NaIr₂ (Fd3̄m, #227); MS-PBEl; D(E) averaged from about 0.2 eV below to about 0.2 eV above EF 1.696 states/eV per atom
CdZn₅SSe₅ (Cm, #8), +2.4% shear strain between [001] and [010]; DFT-PBEsol (remark: doubtful); static relative permittivity 10.1
KRbPdO2 (C2/m); hybrid DFT (HSE06); calculated band-gap energy 3.18 eV
CsCdCl2Br (P4/mmm); PET-OMat-S (machine-learned potential); average volume per atom 32.1 Å³ per atom
LaAgGaIn (F4̄3m, #216); DFT (r2SCAN); calculated band-gap energy 0.00 eV
Fe₃GaSi₂ (P4/mmm, #123); HISS; average volume per atom 10.2 Å³ per atom
ordered PTeSe₀.₅S₀.₅ (P1̄, #2); hybrid DFT (HSE06); calculated Eg^dir 1.178 eV
ReNi₅ (Cmmm, #65); MACE-MPA-0 (machine-learned potential); average volume per atom 11.6 Å³ per atom
ordered MoSSe₀.₅Te₀.₅ (P3m1, #156); rMS-RPBEl (remark: doubtful: it includes the strain energy of another functional's geometry); ΔEf -0.31 eV/atom
Ba₂AuAs (R3̄m, #166); r2SCAN+D3(BJ); calculated band-gap energy 0.81 eV
KRbIn₂As₂O (Cm, #8); r2SCAN+rVV10; average volume per atom 26.2 Å³ per atom
Sn2CrMoS8 (P3m1); mTASK (remark: not the ground state); D(E) averaged from about 0.4 eV below to about 0.4 eV above EF 0.151 states/eV per atom; DOS spin polarization near EF 68.95 %; maximum local spin moment 3.237 μB
MgGeO₃ (P2₁/m, #11); HSE06+D3(BJ); calculated band-gap energy 4.87 eV; vs expt.: MgGeO3 (Pbca): optical gap = 5.68 eV (polycrystal, 295 K, diffuse reflectance)
CaTl2O2 (R-3m); HSE06+D3(BJ); average volume per atom 18.3 Å³ per atom
Ti2Mn2AlGa3 (I4mm); DFT (r2SCAN) (remark: doubtful); average volume per atom 14.8 Å³ per atom
TaWCr₂ (Fm3̄m, #225); PET-OMAD-S (machine-learned potential); average volume per atom 13.9 Å³ per atom